{"compound": "GaMgAs", "space_group": "#5", "method": "PET-OMAD-S (machine-learned potential)", "E_f [eV/atom]": -0.32}
{"compound": "CuZr6Te2", "space_group": "#189", "system": "(10-10) facet, 6.6 Å slab", "method": "r2SCAN+SOC", "remark": "doubtful: it includes the strain energy of another functional's geometry", "surface energy σ [J m⁻²]": 1.34}
{"compound": "V2AlC MAX phase", "space_group": "P63/mmc", "system": "neutral C-on-Al antisite, 32-atom cell", "method": "r²SCAN", "density of electronic states g(E) within roughly 0.4 eV on either side of the Fermi level [states/eV per atom]": 0.584}
{"compound": "Mg2SiO4", "space_group": "Fddd", "system": "(010) surface, 7.0 Å film", "method": "MACE-MPA-0+D3(BJ) (machine-learned potential)", "surface energy σ [J m⁻²]": 1.25}
{"compound": "HfTa5Mo4", "space_group": "P4/mmm", "system": "(110) surface, 6.8 Å film", "method": "r2SCAN+rVV10", "surface energy σ [J m⁻²]": 2.99}
{"compound": "CaNi4Ga8", "space_group": "C2/m", "system": "neutral Ga vacancy (14-fold site), 26-atom cell", "method": "r²SCAN", "density of electronic states g(E) within roughly 0.4 eV on either side of the Fermi level [states/eV per atom]": 0.388}
{"compound": "TaHf2Se3Te3", "space_group": "#8", "system": "free-standing 2D crystal, layer count 1", "method": "HSE06+D3(BJ)", "computed electronic band gap [eV]": 0.00}
{"compound": "Ni9MoTi2", "space_group": "#123", "system": "neutral Ni vacancy (site 1 of 4), 48-atom cell, chemical potentials of the pure elements", "method": "GGA-PBEsol", "energy of formation [eV]": 1.70}
{"compound": "GaCr4", "space_group": "#87", "method": "r²SCAN", "density of electronic states g(E) within roughly 0.4 eV on either side of the Fermi level [states/eV per atom]": 0.631}
{"compound": "WRh3", "space_group": "P63/mmc", "system": "Ga substituting for W, 25% Ga", "method": "HSE", "density of electronic states g(E) within roughly 0.4 eV on either side of the Fermi level [states/eV per atom]": 0.549}
{"compound": "PdSr2O4", "space_group": "#55", "system": "(010) facet, 4.9 Å slab", "method": "HSE", "surface energy σ [J m⁻²]": 1.51}
{"compound": "RhCu2In", "space_group": "I-4m2", "method": "GAM", "remark": "doubtful: it includes the strain energy of another functional's geometry", "E_f [eV/atom]": -0.17}
{"compound": "SnFe3", "space_group": "#225", "method": "DFT-LDA", "E_f [eV/atom]": 0.11}
{"compound": "Pt4HfSe9Te", "space_group": "#156", "system": "neutral Pt vacancy (site 2 of 4), 45-atom cell, chemical potentials of the pure elements", "method": "rev-vdW-DF2", "remark": "doubtful: it includes the strain energy of another functional's geometry", "energy of formation [eV]": 2.66}
{"compound": "Ge7S2Se2Te3", "space_group": "#8", "system": "neutral Se vacancy (site 2 of 2), 56-atom supercell", "method": "r²SCAN", "average outward relaxation of the first-neighbor shell around the defect [Å]": -0.091, "largest displacement of a host atom [Å]": 0.258}
{"compound": "La3Zn2Sn2", "space_group": "Immm", "system": "neutral Zn vacancy, 35-atom cell, from the pure elements", "method": "PET-OMat-S (machine-learned potential)", "energy of formation [eV]": 1.08}
{"compound": "C14 Mn2Hf", "system": "Hf-site vanadium, 1/12 substitution", "method": "GGA-PBEsol", "density of electronic states g(E) within roughly 0.4 eV on either side of the Fermi level [states/eV per atom]": 1.351, "M_tot per cell [μB]": 0.001, "largest single-site spin moment (m_max) [μB]": 0.000}
{"compound": "B2 CuPd", "space_group": "#221", "method": "HSE", "density of electronic states g(E) within roughly 0.4 eV on either side of the Fermi level [states/eV per atom]": 0.329}
{"compound": "Ta3Ge2", "space_group": "#127", "system": "(100) facet, 10.2 Å slab", "method": "HSE", "remark": "doubtful: it includes the strain energy of another functional's geometry", "surface energy σ [J m⁻²]": 2.20}
{"compound": "Sn3PtRu2Mg3", "space_group": "#189", "method": "SevenNet-0 (machine-learned potential)", "bulk modulus B_0 [GPa]": 100}
{"compound": "SnVS2Se2", "space_group": "#164", "system": "vanadium-site Ga, 1/4 substitution", "method": "HSE", "density of electronic states g(E) within roughly 0.4 eV on either side of the Fermi level [states/eV per atom]": 0.201, "spin polarization P close to the Fermi level [%]": 48.28, "M_tot per cell [μB]": 2.595, "largest single-site spin moment (m_max) [μB]": 1.288}
{"compound": "ordered CdS0.4Se0.6", "space_group": "#5", "system": "(100) facet, 18.9 Å slab", "method": "r²SCAN", "surface energy σ [J m⁻²]": 0.73}
{"compound": "rock-salt lead telluride", "system": "Pb-site Mg, 1/16 substitution", "method": "r²SCAN", "substitutional energy [eV]": -0.67}
{"compound": "Pd2NiZn", "space_group": "Fm-3m", "system": "Pt substituting for Pd, 1 in 16", "method": "r²SCAN", "remark": "doubtful: the cells may be in different spin or electronic states, so their differences needn't come from the stated change", "a-axis lattice constant [Å]": 5.992, "change in average atomic volume [%]": 0.505}
{"compound": "PdPt6La2B", "space_group": "#166", "system": "La-site Ba, 1/8 substitution", "method": "r2SCAN+SOC", "remark": "doubtful: it includes the strain energy of another functional's geometry", "substitutional energy [eV]": 1.36}
{"compound": "chalcopyrite copper gallium telluride", "space_group": "#122", "system": "Cu-site Co, 1/8 substitution", "method": "GGA-PBEsol", "computed energy of the lowest unoccupied state relative to the highest occupied state [eV]": 0.000}
{"compound": "MnCs2Se2", "space_group": "#72", "system": "neutral Se interstitial, 30-atom supercell", "method": "DFT-LDA", "remark": "not the ground state", "M_tot per cell [μB]": 30, "largest single-site spin moment (m_max) [μB]": 4.644}
{"compound": "Rh2DySi2", "space_group": "#139", "measured": "ordered moment = 9.9 μB (for Dy, neutron powder diffraction)", "method": "HSE", "density of electronic states g(E) within roughly 0.4 eV on either side of the Fermi level [states/eV per atom]": 0.298, "spin polarization P close to the Fermi level [%]": 0.86, "largest single-site spin moment (m_max) [μB]": 5.063}
{"compound": "AlMnLa3S7", "space_group": "#173", "system": "La-site Y, 1/6 substitution", "method": "HSE", "remark": "not the ground state", "a-axis lattice constant [Å]": 10.12, "c lattice constant [Å]": 6.152, "average distance from the impurity site to the 11 nearest atoms [Å]": 3.151, "change in average atomic volume [%]": -1.512}
{"compound": "Al3AgCo", "space_group": "#156", "system": "Al-site Si (9-fold site), 1/27 substitution", "method": "SOGGA", "density of electronic states g(E) within roughly 0.4 eV on either side of the Fermi level [states/eV per atom]": 0.297}
{"compound": "GaCdInF6", "space_group": "#149", "system": "neutral F interstitial, 27-atom supercell", "method": "DD-RSH-CAM", "remark": "doubtful", "computed widest DOS gap near the Fermi level E_F [eV]": 3.874}
{"compound": "Co5W", "space_group": "#189", "system": "(10-10) facet, 11.3 Å slab", "method": "r²SCAN", "remark": "doubtful", "surface energy σ [J m⁻²]": 2.69}